DFT (LDA) gives BaSr2CaO4 [Cmmm] (biaxially strained by -2.4% in the (001) plane) a V/N of 16.0 Å³/atom.
DFT (PBEsol) predicts that ordered Rb0.5Na2.5P [P3m1] has a V/N of 26.5 Å³/atom.
PET-OMat-S (machine-learned potential) gives V4N [Cmmm] a V/N of 11.9 Å³/atom.
HSE06+D3(BJ) gives HfZrTiS6 [R3] a V/N of 20.2 Å³/atom.
hybrid DFT (HSE06) predicts that CsLaHgBr6 [P312] (at 1 GPa) has a V/N of 39.9 Å³/atom.
hybrid DFT (HSE06) gives Ba4SbI2Cl3 [Cm] a V/N of 44.6 Å³/atom.
DFT (PBEsol) predicts that Zn3CdSSe3 [R3m] has a V/N of 18.6 Å³/atom.
Measurements on ZrNi2Si2 (I4/mmm) find a volume of 13.61 Å³/atom (diffraction). DFT (PBEsol) gives ZrNi2Si2 [I4/mmm] a V/N of 13.4 Å³/atom.
DFT (r2SCAN) gives LaMgNi2Ga2 [P-3m1] a V/N of 18.0 Å³/atom.
hybrid DFT (HSE06) gives Ba4CuAuO4Cl2 [C2/m] a V/N of 25.6 Å³/atom.
DFT (PBEsol) gives WCoRu [Imm2] a V/N of 13.1 Å³/atom.
r²SCAN+SOC gives Ta5Rh [P4/mmm] (-2% biaxial strain in the (001) plane) a V/N of 17.0 Å³/atom.